[r2SCAN] Mo2MnMgO8 [P-1], periodic 2/2 multilayer (remark: not the ground state): density = 5.001 g/cm³, mean distance to the nearest neighbour = 1.865 Å, lattice constant a = 4.716 Å, lattice constant b = 5.711 Å, lattice constant c = 9.844 Å, mean distance from Mg to its 6 nearest neighbours = 2.097 Å
[PBEsol] C11b AlCr2 [I4/mmm]: density of states within about 0.4 eV of the Fermi level = 0.771 states/eV per atom, shear modulus (Hill average) = 103.3 GPa, elastic constant C11 = 363.9 GPa, elastic constant C12 = 129.3 GPa, elastic constant C13 = 128.0 GPa, elastic constant C33 = 303.9 GPa
[r2SCAN] WLaN2 [P4/mmm]: lattice constant a = 4.036 Å, lattice constant c = 3.540 Å, density = 10.10 g/cm³, mean distance to the nearest neighbour = 2.185 Å, mean distance from W to its 4 nearest neighbours = 2.018 Å
[GFN1-xTB (tight binding)] In2Ga2P2AsSb [P-4], 2 + 2 superlattice: volume = 25.7 Å³ per atom
[r2SCAN] TiCoNiAl2 [Pc], 2 + 2 superlattice (remark: doubtful: it includes the strain energy of another functional's geometry): formation energy = -0.18 eV per atom
[LDA] LaZrP2 [R-3m]: density of states within about 0.4 eV of the Fermi level = 0.400 states/eV per atom
[MACE-MPA-0 (machine-learned potential)] Y2La2PTeSe2 [Pm], periodic 1/1 multilayer: shear modulus (Hill average) = 36.34 GPa, Young's modulus (Hill average) = 92.21 GPa, highest zone-centre vibration of the computed cell = 258.6 cm⁻¹, Poisson's ratio (Hill average) = 0.269, longitudinal speed of sound in a polycrystal = 4.429 km/s, transverse speed of sound in a polycrystal = 2.491 km/s
[r2SCAN+D3(BJ)-ATM] Mo2NbZrSiGe [Pm], periodic 1/1 multilayer: formation energy = -0.58 eV per atom
[PBEsol] La2Lu2SiGeO [P4/mmm], 2 + 2 superlattice: density of states within about 0.4 eV of the Fermi level = 0.729 states/eV per atom
[r2SCAN] RuNbO4 [Cmmm], periodic 1/1 multilayer: volume = 11.2 Å³ per atom
[PBEsol] AlMgYLa [P4mm]: density of states within about 0.4 eV of the Fermi level = 0.780 states/eV per atom
[r2SCAN] Al2SbAs [P-3m1], periodic 2/2 multilayer: formation energy = -0.11 eV per atom
[GAM] Ti6O [P-31m] (remark: doubtful: it includes the strain energy of another functional's geometry): formation energy = -0.65 eV per atom
[PBEsol] MgCdTeSe [P4/mmm], 1 + 1 superlattice: density of states within about 0.4 eV of the Fermi level = 0.222 states/eV per atom
[PBEsol] VAu2 [C2/m]: volume = 15.7 Å³ per atom; vs lab value: VAu2 (Cmcm): volume = 15.93 Å³/atom (diffraction)
[HSE06+BSE] Ba2H2O2BrCl [P3m1], periodic 2/2 multilayer: refractive index at 589 nm with excitons = 1.824
[HSE06] ZnMgSe2 [P-42_1m], periodic 2/2 multilayer: theoretical band gap = 3.06 eV
[PBEsol] Cd2SiGeN4 [P2221], 2 + 2 superlattice: electron effective mass = 0.21 electron masses
[PBEsol] Au3Mg [Pmmn]: volume = 16.9 Å³ per atom; vs lab value: Au3Mg (Cmcm): volume = 16.92 Å³/atom (diffraction)
[MVS] La2CoNi [P-6m2], 4 + 4 superlattice (remark: doubtful): magnetic moment = 0.12 μB per atom
[r2SCAN] Pt2Nb3Ta3 [R32], periodic 1/1 multilayer: density of states within about 0.4 eV of the Fermi level = 0.969 states/eV per atom
[PBEsol] TiZrHf2C2Si2 [P1], periodic 2/2 multilayer: formation energy = -0.79 eV per atom
[LDA] GaAlPd2 [P4/mmm], periodic 2/2 multilayer: volume = 13.9 Å³ per atom
[PBEsol] Co2TiAsP [P-3m1], periodic 2/2 multilayer: formation energy = -0.70 eV per atom